DFT results

r2SCAN+rVV10 run on Pb3Sb2O8 [C2/m], +3% biaxial strain in the (001) plane finished: lattice constant a = 11.32 Å, lattice constant b = 6.657 Å, lattice constant c = 8.022 Å, density = 7.757 g/cm³, mean distance to the nearest neighbour = 2.032 Å, shortest distance from Sb to its first shell of neighbours = 1.906 Å; vs experiment: unstrained Pb3Sb2O8 (monimolite, Fd-3m): density 6.58 g/cm³ (293 K)
HSE06+D3 run on In4Ga2Se5S [P3m1], -2.4% uniaxial strain along [1-100] finished: computed smallest direct gap = 1.504 eV
HSE06 hybrid DFT run on LiLa₂NbO₆ [P2₁/c], +1% uniaxial deformation along [001] finished: computed smallest direct gap = 5.165 eV
HSE06 hybrid DFT run on Ba₂TiRuO₆ [I4/mmm] finished: largest spin moment on one atom = 1.303 μB
r2SCAN meta-GGA run on Na₂LaRuO₆ [Fm3̄m] finished: density of states within about 0.2 eV of the Fermi level = 0.419 states/eV per atom
MACE-MPA-0+D3(BJ) (machine-learned potential) run on CaAu₂GeS₂Se₂ [C2], under biaxial strain of -1.2% in the (100) plane finished: volume = 24.2 Å³/atom
DFT (PBEsol) run on MnFe₂PtNi₂ [C2/m] finished: net magnetic moment = 1.63 μB/atom
HSEsol run on Au4AlGa [Pmc21] finished: computed band gap = 0.00 eV
r2SCAN+D3(BJ) run on C6HBr2N3O6 [C2], at 1.5 GPa finished: longest distance from C to its first shell of neighbours = 1.474 Å, change in volume = -8.145 %
DFT (PBEsol) run on Na₂LaSbSe₄ [P2/m] finished: computed smallest direct gap = 1.405 eV
PET-OMat-S (machine-learned potential) run on Y₂FeCo₃ [R3̄m] finished: volume = 15.4 Å³/atom
r2SCAN meta-GGA run on ordered Ba₀.₃₇₅Sr₀.₆₂₅TiO₃ [P4/mmm], +3% (110) biaxial strain, out-of-plane dimension fixed finished: computed smallest direct gap = 2.315 eV
PET-MAD-S 1.6 (machine-learned potential) run on ordered Cd₀.₅Zn₀.₅O [I4₁/amd], 5 GPa finished: volume = 11.1 Å³/atom
DFT (PBEsol) run on ordered Rh₅Sn₀.₅Ge₂.₅ [Pm], under biaxial strain of +1.5% in the (001) plane finished: computed band gap = 0.00 eV
MS-PBEl run on Mn₃Fe₃PdNi [C2/m] finished: net magnetic moment = 2.09 μB/atom
r2SCAN-L run on ZrCu₄Cd [F4̄3m], keeping the ZrCu₄Zn lattice finished: density of states within about 0.2 eV of the Fermi level = 0.232 states/eV per atom
PET-OMat-S (machine-learned potential) run on Sc4AgNi2Mg [R-3m] finished: volume = 18.5 Å³/atom
PBEsol+D3 run on TlSnBi [I4mm] (remark: doubtful: it relaxed to a cell whose proportions differ from the given one's by over 8%) finished: computed band gap = 0.00 eV
PET-OMat-S (machine-learned potential) run on TaFeNi2 [I4/mmm] finished: shear modulus (Hill average) = 88.41 GPa, Young's modulus (Hill average) = 226.0 GPa, energy relative to the Amm2 structure = 20.45 meV/atom, Poisson's ratio (Hill average) = 0.278, longitudinal speed of sound in a polycrystal = 4.947 km/s, transverse speed of sound in a polycrystal = 2.741 km/s
r2SCAN meta-GGA run on Cr₂Ru₃Rh₃Hg₄ [Pmmm], keeping the Cr₂Ru₃Rh₃Zn₄ lattice finished: density of states within about 0.4 eV of the Fermi level = 0.789 states/eV per atom, spin polarisation near the Fermi level = 26.71 %, largest spin moment on one atom = 1.973 μB
DFT (PBEsol) run on AuCu [Pm3̄m] finished: density of states within about 0.2 eV of the Fermi level = 0.300 states/eV per atom, mean Fermi velocity = 10.91 10⁵ m/s
HSE06 hybrid DFT run on NiZnAs [P4/nmm] finished: density of states within about 0.2 eV of the Fermi level = 0.281 states/eV per atom
BEEF-vdW run on Ag₃Mn₃VS₈ [R3̄m] finished: density of states within about 0.4 eV of the Fermi level = 0.537 states/eV per atom, spin polarisation near the Fermi level = 24.61 %, largest spin moment on one atom = 3.355 μB
HSE06+D3 run on ordered In₀.₈₇₅Ga₀.₁₂₅Se₀.₅S₀.₅ [P3m1], -1.5% uniaxial deformation along [0001] finished: volume = 27.6 Å³/atom
r2SCAN meta-GGA run on TlTaO₄ [P2/c] finished: density = 9.641 g/cm³, mean distance to the nearest neighbour = 1.980 Å, lattice constant a = 4.985 Å, lattice constant b = 5.925 Å, lattice constant c = 5.244 Å, β of the conventional cell = 92.23 °
SCAN run on SrZrFe₄Ge₄ [C2/m], ISPIN = 1 finished: density of states within about 0.2 eV of the Fermi level = 1.130 states/eV per atom
EAM (force field) run on hcp Al [P6₃/mmc], 5 GPa finished: volume = 15.2 Å³/atom; vs experiment: Al (Fm-3m) at ambient pressure: volume 16.60 Å³/atom (diffraction)
GAM run on CdHg3S2TeSe [Amm2] finished: computed band gap = 0.00 eV
SCAN run on Pd₃Ni₃GeSi₅ [P4mm] (remark: doubtful: it includes the strain energy of another functional's geometry) finished: formation energy = -0.43 eV/atom
r2SCAN+D3(BJ) run on PdS2Br6 [P-1] finished: shear modulus (Hill average) = 5.83 GPa, Young's modulus (Hill average) = 15.38 GPa, Poisson's ratio (Hill average) = 0.319
HSE06+D3 run on C₆H₁₂N₃OP [R3m], 2 GPa finished: volume = 7.2 Å³/atom; vs experiment: C6H12N3OP (R3m) at ambient pressure: volume 7.89 Å³/atom (diffraction)
DFT (PBEsol) run on In₄GaScAs₆ [Pmm2] (remark: doubtful: the gap is so narrow that the bands may be inverted) finished: hole mass (harmonic mean over directions) = 0.234 m_e